Computed values

LiMg2Hg intermetallic in Fm-3m by MACE-MPA-0 (machine-learned potential) -> volume 19 Å³/atom
Cd6S5Se in P3m1, -0.8% biaxial strain in the (10-10) plane by DFT-PBEsol -> volume 25 Å³/atom
In4Ga2As3Sb3 in Amm2, at 3 GPa by PBE+D4 -> volume 23 Å³/atom
lead iron niobium oxide (Pb2FeNbO6) in P4/mmm, +1.6% uniaxial strain along [001] by DFT-PBEsol -> volume 12 Å³/atom
PtSeTe in P3m1, -2.4% uniaxial strain along [11-20] by DFT-PBEsol -> volume 22 Å³/atom
molybdenum phosphide (Mo3P) in I-42m, -3.6% biaxial strain in the (001) plane by DFT-PBEsol -> volume 14 Å³/atom [measured: unstrained Mo3P (I-42m): volume = 14.46 Å³/atom (173 K, diffraction)]
zinc-blende SiGe in F-43m, +0.75% biaxial strain in the (001) plane by GFN1-xTB (tight binding) -> volume 23 Å³/atom
Au2Cu intermetallic in P-3m1, +1.5% biaxial strain in the (0001) plane by DFT-PBE -> volume 16 Å³/atom
TiW3 intermetallic in C2/m, -2% uniaxial strain along [010] by DFT-PBEsol -> volume 15 Å³/atom
wurtzite LiF, +2% biaxial strain in the (0001) plane by WC -> volume 10 Å³/atom [measured: unstrained LiF (Fm-3m): volume = 8.17 Å³/atom (diffraction)]
indium aluminum arsenide (In2AlAs3) in P3m1 by DFT (LDA) -> volume 26 Å³/atom
WN in I4/mmm, -1.2% biaxial strain in the (001) plane by PET-OMAD-S (machine-learned potential) -> volume 11 Å³/atom [measured: unstrained WN (P-6m2): volume = 10.23 Å³/atom (diffraction)]
CdI2-type TiTe2 by DFT (LDA) -> volume 24 Å³/atom [measured: volume = 26.76 Å³/atom (diffraction)]
FePd intermetallic in P3m1 by PET-OMat-S (machine-learned potential) -> volume 14 Å³/atom
Na3As-type Na3Sb by PET-OMat-S (machine-learned potential) -> volume 30 Å³/atom [measured: volume = 29.48 Å³/atom (diffraction)]
TaSiCSn in Pmm2 by DFT-PBE -> volume 17 Å³/atom